Computed values

PBE gives NaMo3Se3 (P63/m) (-1.5% biaxial strain in the (11-20) plane, other dimensions held) a calculated VBM–CBM gap of 0.00 eV.

PBE gives InCuAl2O4 (P-6m2) a Hill-averaged shear modulus G$_H$ of 83.24 GPa, an isotropic Young's modulus in the Voigt–Reuss–Hill (VRH) scheme of 211.5 GPa, an elastic modulus C$_{11}$ of 288.5 GPa, an elastic modulus C$_{12}$ of 78.51 GPa, an elastic modulus C$_{13}$ of 54.38 GPa and an elastic modulus C$_{33}$ of 449.8 GPa.

MEAM (force field) predicts that awaruite (FeNi$_3$) has a mean atomic volume of 11.2 Å³/atom. Measurements on it find a volume of 11.14 Å³/atom (diffraction).

PBEsol gives InBAsP (No. 31) (remark: doubtful: the gap is so narrow that the bands may be crossed or inverted) a calculated min. direct gap of 0.109 eV.

PBEsol gives MgHgSeTe (No. 160) a mean atomic volume of 30.5 Å³/atom.

PBE gives Mg$_2$Li (No. 194) (-1% uniaxial strain along [0001]) (remark: doubtful) a DOS near E$_F$ (about ±0.2 eV) of 0.384 states/eV per atom.

PBEsol predicts that La2MnAlO6 (P4/mmm) has a magnetic moment per atom of 0.33 μB/atom.

PBE gives Ta$_3$HfC$_4$ (No. 12) (+2% biaxial strain in the (100) plane, other dimensions held) a calculated VBM–CBM gap of 0.00 eV.

PBE gives trigonal Se (P3121) (remark: doubtful) a mean atomic volume of 29.0 Å³/atom. Experimentally, it has a volume of 27.10 Å³/atom (diffraction).

PBE gives Zr$_3$HfSe$_8$ (No. 115) (remark: doubtful: it includes the strain energy of another functional's geometry) a formation energy per atom of -1.06 eV/atom.

PBEsol predicts that MoCrO$_6$ (No. 90) has a ρ$_{calc}$ of 3.748 g/cc, a nearest-neighbor distance averaged over all atoms of 1.733 Å, a unit cell dimension a of 4.952 Å, a lattice constant c of 8.814 Å and a mean Cr-site bond distance (CN = 5) of 1.749 Å.

r²SCAN predicts that PbZnSi (No. 194) has a ρ$_{calc}$ of 7.733 g/cc, a nearest-neighbor distance averaged over all atoms of 2.918 Å, a unit cell dimension a of 5.015 Å, a lattice constant c of 5.928 Å and a mean Zn-site bond distance (CN = 14) of 3.212 Å.

r²SCAN predicts that PbBaGe$_2$O$_6$ (No. 123) has a ρ$_{calc}$ of 8.333 g/cc, a nearest-neighbor distance averaged over all atoms of 2.091 Å, a unit cell dimension a of 3.882 Å, a lattice constant c of 7.747 Å and a mean Ge-site bond distance (CN = 6) of 1.939 Å.

PET-MAD-S 1.6 (machine-learned potential) predicts that WNb$_3$O$_8$ (No. 10) (-2% uniaxial strain along [010]) has a total energy per atom referenced to zero strain of 3.812 meV per atom and an applied uniaxial stress (σ > 0 for tension) of -5.460 GPa.

PBE gives FeSrNSe$_2$ (No. 123) a magnetic moment per atom of 0.26 μB/atom.

PBEsol gives α-Ga$_2$O$_3$ (No. 167) (at 6 GPa) a calculated min. direct gap of 2.894 eV. In the lab, Ga2O3 (α (corundum), R-3c) at ambient pressure shows a smallest direct gap of 5.3 eV.